{"compound": "TiVO4", "space_group": "P21/m", "method": "LDA+U", "highest spin magnetic moment among all atomic sites [Bohr magnetons]": 1.001}
{"compound": "magnesium nickel oxide (Mg₄NiO₅)", "space_group": "C2/m", "system": "(100) facet, slab thickness = 8.6 Å", "method": "r²SCAN+rVV10", "highest spin magnetic moment among all atomic sites [Bohr magnetons]": 1.618}
{"compound": "Sm₆O₆TeS₂", "space_group": "P3̄1m", "method": "HSE", "highest spin magnetic moment among all atomic sites [Bohr magnetons]": 4.903}
{"compound": "Cs₂H₂SSe", "space_group": "P1", "system": "neutral vacant hydrogen site (VH) (next to 1 S), 36-atom host supercell", "method": "HSE", "remark": "doubtful: differences from other cells or methods may come from unequal k-meshes, smearings or other settings", "highest spin magnetic moment among all atomic sites [Bohr magnetons]": 0.874}
{"compound": "cesium tin mercury bromide (Cs₂SnHgBr₆)", "space_group": "Fm3̄m", "system": "neutral tin self-interstitial (Snᵢ), 40-atom host supercell", "method": "HSE06+SOC", "highest spin magnetic moment among all atomic sites [Bohr magnetons]": 0.393, "max. abs. orbital moment on a single atom [Bohr magnetons]": 0.040}
{"compound": "Li2MnBr4", "space_group": "Cmmm", "system": "Zn substituting for Li, 1 in 8", "method": "r²SCAN", "highest spin magnetic moment among all atomic sites [Bohr magnetons]": 4.598}
{"compound": "Gd2O3", "system": "(0001) film, about 12 Å thick, with S for the outermost O", "method": "GGA-PBEsol", "highest spin magnetic moment among all atomic sites [Bohr magnetons]": 6.780}
{"compound": "UNI", "space_group": "P4/nmm", "system": "2D sheet, N = 2 layers", "method": "LDA", "highest spin magnetic moment among all atomic sites [Bohr magnetons]": 1.785}
{"compound": "rock-salt SrO", "space_group": "Fm3̄m", "system": "arsenic incorporated on the oxygen sublattice (AsO), 1 of 16 replaced", "method": "PBEsol+D3(BJ)", "highest spin magnetic moment among all atomic sites [Bohr magnetons]": 0.515}
{"compound": "ordered UO₂Br₀.₂₅Cl₀.₇₅", "system": "2D sheet", "method": "HSE", "highest spin magnetic moment among all atomic sites [Bohr magnetons]": 1.053}
{"compound": "manganese platinum oxide (MnPt₃O₈)", "space_group": "R3̄m", "system": "2D sheet, N = 2 layers", "method": "LDA", "remark": "not the ground state", "highest spin magnetic moment among all atomic sites [Bohr magnetons]": 2.529}
{"compound": "Mn₂GeBr₆", "space_group": "C2/m", "method": "rVV10", "remark": "doubtful: it relaxed to a cell whose proportions differ from the given one's by over 8%", "highest spin magnetic moment among all atomic sites [Bohr magnetons]": 4.516}
{"compound": "Cu2MnSiS4", "space_group": "I-42m", "method": "LDA+U+SOC", "highest spin magnetic moment among all atomic sites [Bohr magnetons]": 4.485, "max. abs. orbital moment on a single atom [Bohr magnetons]": 0.004, "experimental value": "Cu2MnSiS4 (Pmn21): ordered moment 4.1 μB (for Mn, give or take 0.1, at 2 K, by neutron diffraction, on a powder)"}
{"compound": "inverse Heusler AlCoMn₂", "method": "SOGGA", "remark": "doubtful", "highest spin magnetic moment among all atomic sites [Bohr magnetons]": 2.443}
{"compound": "NiFe intermetallic", "system": "(110)-oriented film, film thickness ~10 Å, {110}-oriented with respect to the parent cubic axes, Mn in place of the outermost Fe", "method": "HSE", "highest spin magnetic moment among all atomic sites [Bohr magnetons]": 4.181}
{"compound": "EuGa4", "space_group": "I4/mmm", "system": "(100) surface, 6.5 Å film", "method": "GGA-PBEsol", "highest spin magnetic moment among all atomic sites [Bohr magnetons]": 6.841}